vdW-DF3-opt1 predicts that SrPt$_{4}$P$_{6}$ (strontium platinum phosphide) (C2/c, No. 15) has a theoretical largest spacing between adjacent energy levels near the Fermi level of 0.325 eV and a theoretical E$_{LUMO}$ − E$_{HOMO}$ of 0.325 eV.
HISS predicts that neodymium incorporated on the lanthanum sublattice (NdLa) in BaLa$_{2}$O$_{4}$ (barium lanthanum oxide) (Fd$\bar{3}$m, No. 227) (1 out of 8) (remark: doubtful) has a theoretical largest spacing between adjacent energy levels near the Fermi level of 5.245 eV.
HSE06+SOC gives 3R-YCuO$_{2}$ a theoretical largest spacing between adjacent energy levels near the Fermi level of 4.088 eV and a theoretical E$_{LUMO}$ − E$_{HOMO}$ of 4.088 eV. In the lab, YCuO2 (phase not stated) shows an optical gap of 3.5 eV.
hybrid DFT (HSE06) gives tantalum incorporated on the sulfur sublattice (TaS) in γ-CaSO$_{4}$ (P6$_{4}$22, No. 181) (1 out of 6) a theoretical largest spacing between adjacent energy levels near the Fermi level of 6.062 eV, a theoretical E$_{LUMO}$ − E$_{HOMO}$ of 0.515 eV, a total magnetization of the cell of 1 Bohr magnetons and a largest single-site spin moment (m$_{max}$) of 0.240 Bohr magnetons.
hybrid DFT (HSE06) gives As substituting for Te in Mg2SeTe (P4/mmm) (1 in 8) a theoretical largest spacing between adjacent energy levels near the Fermi level of 1.350 eV and a theoretical E$_{LUMO}$ − E$_{HOMO}$ of 0.000 eV.
EV93 predicts that WO$_{3}$ (tungsten oxide) (P$\bar{4}$2$_{1}$m, No. 113) has a theoretical largest spacing between adjacent energy levels near the Fermi level of 1.534 eV and a theoretical E$_{LUMO}$ − E$_{HOMO}$ of 1.534 eV. In experiments on WO3 (P21/c), the band gap is 2.6 eV (bulk).
DFT (r2SCAN) predicts that tellurium incorporated on the indium sublattice (TeIn) in In$_{2}$Si$_{2}$O$_{7}$ (C2/m, No. 12) (1 out of 10) (remark: doubtful: a missing or small moment may come from starting with too little spin, or none) has a theoretical largest spacing between adjacent energy levels near the Fermi level of 2.475 eV and a theoretical E$_{LUMO}$ − E$_{HOMO}$ of 0.000 eV.
TASK gives iodine incorporated on the selenium sublattice (ISe) (site 4 of 5) in Hf$_{4}$ZrS$_{5}$Se$_{5}$ (P3m1, No. 156) (1 out of 15) (remark: doubtful: the moment doesn't fit the electron count, so bands are partly filled on this k-mesh) a theoretical largest spacing between adjacent energy levels near the Fermi level of 0.846 eV and a theoretical E$_{LUMO}$ − E$_{HOMO}$ of 0.000 eV.
hybrid DFT (HSE06) gives a neutral titanium-on-tellurium antisite defect (TiTe) in a sheet of ZrTiSe$_{2}$Te$_{2}$ (simulation box of 36 atoms) (remark: doubtful) a theoretical largest spacing between adjacent energy levels near the Fermi level of 0.263 eV.
r²SCANh gives Ba$_{3}$HfFe$_{2}$O$_{9}$ (barium hafnium iron oxide) (P$\bar{3}$m1, No. 164) (remark: doubtful) a theoretical largest spacing between adjacent energy levels near the Fermi level of 0.252 eV and a theoretical E$_{LUMO}$ − E$_{HOMO}$ of 0.252 eV.
M05 gives a neutral hydrogen interstitial defect (H$_\text{i}$) in NaLi$_{2}$AcP$_{2}$ (sodium lithium actinium phosphide) (P$\bar{3}$m1, No. 164) (simulation box of 54 atoms) a theoretical largest spacing between adjacent energy levels near the Fermi level of 1.202 eV and a largest single-site spin moment (m$_{max}$) of 0.215 Bohr magnetons.
hybrid DFT (HSE06) predicts that bromine incorporated on the sulfur sublattice (BrS) in zinc-blende BeS (with 3.7% bromine) has a theoretical largest spacing between adjacent energy levels near the Fermi level of 4.028 eV and a theoretical E$_{LUMO}$ − E$_{HOMO}$ of 0.000 eV. In experiments on undoped BeS (F-43m), the band gap is 5.5 eV.
DD-r²SCANH gives copper incorporated on the cadmium sublattice (CuCd) in Cd$_{3}$Zn$_{4}$Se$_{7}$ (cadmium zinc selenide) (R3, No. 146) (1 out of 6) a theoretical largest spacing between adjacent energy levels near the Fermi level of 1.323 eV, a theoretical E$_{LUMO}$ − E$_{HOMO}$ of 0.693 eV, a total magnetization of the cell of 1 Bohr magnetons and a largest single-site spin moment (m$_{max}$) of 0.465 Bohr magnetons.
hybrid DFT (HSE06) predicts that oxygen incorporated on the fluorine sublattice (OF) in K$_{3}$H$_{2}$F (I4/mmm, No. 139) (1 out of 9) has a theoretical largest spacing between adjacent energy levels near the Fermi level of 3.063 eV, a theoretical E$_{LUMO}$ − E$_{HOMO}$ of 1.995 eV, a total magnetization of the cell of 1 Bohr magnetons and a largest single-site spin moment (m$_{max}$) of 0.945 Bohr magnetons.
PBE0 gives silicon incorporated on the tin sublattice (SiSn) in Mg$_{2}$Sn$_{2}$GeO$_{8}$ (C2/m, No. 12) (1 out of 4) a theoretical largest spacing between adjacent energy levels near the Fermi level of 5.201 eV and a theoretical E$_{LUMO}$ − E$_{HOMO}$ of 5.201 eV.
hybrid DFT (HSE06) gives bismuth incorporated on the strontium sublattice (BiSr) in orthorhombic perovskite SrZrO$_{3}$ (Pnma, No. 62) (1 out of 8) a theoretical largest spacing between adjacent energy levels near the Fermi level of 3.001 eV, a theoretical E$_{LUMO}$ − E$_{HOMO}$ of 1.757 eV and a total magnetization of the cell of 1 Bohr magnetons.
hybrid DFT (HSE06) gives HfVF6 (Fm-3m) a theoretical largest spacing between adjacent energy levels near the Fermi level of 5.478 eV, a theoretical E$_{LUMO}$ − E$_{HOMO}$ of 3.906 eV and a largest single-site spin moment (m$_{max}$) of 2.455 Bohr magnetons.
r²SCAN+rVV10 predicts that a neutral oxygen monovacancy (VO) (next to 3 Mg and 1 Sn) in Mg$_{4}$HfSnO$_{8}$ (magnesium hafnium tin oxide) (F$\bar{4}$3m, No. 216) (simulation box of 28 atoms) has a theoretical largest spacing between adjacent energy levels near the Fermi level of 2.223 eV and a theoretical E$_{LUMO}$ − E$_{HOMO}$ of 2.223 eV.
hybrid DFT (HSE06) predicts that potassium incorporated on the barium sublattice (KBa) (8-fold site) in Ba$_{4}$IrO$_{6}$ (barium iridium oxide) (R$\bar{3}$c, No. 167) (1 out of 16) has a theoretical largest spacing between adjacent energy levels near the Fermi level of 1.270 eV, a theoretical E$_{LUMO}$ − E$_{HOMO}$ of 0.126 eV, a total magnetization of the cell of 5 Bohr magnetons and a largest single-site spin moment (m$_{max}$) of 0.797 Bohr magnetons.
DFT (r2SCAN) gives lithium incorporated on the platinum sublattice (LiPt) in K$_{3}$PtH$_{5}$ (potassium platinum hydride) (P4/mbm, No. 127) (1 out of 4) a theoretical largest spacing between adjacent energy levels near the Fermi level of 2.230 eV and a theoretical E$_{LUMO}$ − E$_{HOMO}$ of 0.902 eV.
DFT-PBEsol gives Sb substituting for Se in Mg3HgSe4 (P-43m) (1 in 16) a theoretical largest spacing between adjacent energy levels near the Fermi level of 0.741 eV and a theoretical E$_{LUMO}$ − E$_{HOMO}$ of 0.000 eV.
DSH gives a neutral Br vacancy (site 1 of 2) in NaSr2InBr6 (R3) (30-atom cell) a theoretical largest spacing between adjacent energy levels near the Fermi level of 2.568 eV, a theoretical E$_{LUMO}$ − E$_{HOMO}$ of 2.252 eV, a total magnetization of the cell of 1 Bohr magnetons and a largest single-site spin moment (m$_{max}$) of 0.174 Bohr magnetons.
HSEsol predicts that S substituting for O (site 2 of 3) in CaMg3O4 (Pmmm) (1 in 16) has a theoretical largest spacing between adjacent energy levels near the Fermi level of 5.205 eV and a theoretical E$_{LUMO}$ − E$_{HOMO}$ of 5.205 eV.
MS-PBEl gives Fe substituting for Mg in Mg3N2 (Ia-3) (1 in 24) (remark: doubtful) a theoretical largest spacing between adjacent energy levels near the Fermi level of 0.648 eV. As measured, undoped Mg3N2 (Ia-3) has a band gap of 2.8 eV.